Computed values

Mg2Hg2SeTe3 in P-4m2 by PET-OMat-S (machine-learned potential) → volume per atom 34.1 A^3/atom
cubic Cu7In in Fm-3m by revTPSS → volume per atom 12.5 A^3/atom
orthorhombic PtSn in Pnma by DFT-PBEsol → volume per atom 19.2 A^3/atom [measured: PtSn (P63/mmc): volume = 19.91 Å³/atom (diffraction)]
orthorhombic ordered Mg0.4Cd0.4Hg0.2Te in Imm2, -1.6% biaxial strain in the (100) plane by DFT (r2SCAN) → volume per atom 34.1 A^3/atom
orthorhombic Ca3CdO4 in Pmmm by DFT-PBEsol → volume per atom 13.3 A^3/atom
orthorhombic Cu2GeSe3, +0.5% biaxial strain in the (001) plane by hybrid DFT (HSE06) → volume per atom 21.9 A^3/atom [measured: unstrained Cu2GeSe3 (Cc): volume = 21.48 Å³/atom (293 K, diffraction)]
orthorhombic Y3Sc2AlN6 in Cmmm by hybrid DFT (HSE06) → volume per atom 12.7 A^3/atom
trigonal TiSeTe in P-3m1 by DFT (LDA) → volume per atom 22.5 A^3/atom
Pt2Zn2Ge in P-3m1 by SevenNet-0 (machine-learned potential) → volume per atom 17.0 A^3/atom
orthorhombic ZrNb2Mn in Immm by TM → volume per atom 17.0 A^3/atom
trigonal BeZn5Te6 in P3m1 by DFT (r2SCAN) → volume per atom 27.6 A^3/atom
MgCaS2 in R-3m by DFT-PBEsol → volume per atom 19.8 A^3/atom
rhombohedral C5P4 in R3c by r²SCAN+D3(BJ) → volume per atom 21.6 A^3/atom
orthorhombic NbPt in Pmma, -1.6% uniaxial strain along [001] by hybrid DFT (HSE06) → volume per atom 15.9 A^3/atom
Mn2As5P3 in P1 by r²SCANh → volume per atom 16.5 A^3/atom
NbRuNiCu in P-1 by DFT-PBEsol → volume per atom 13.0 A^3/atom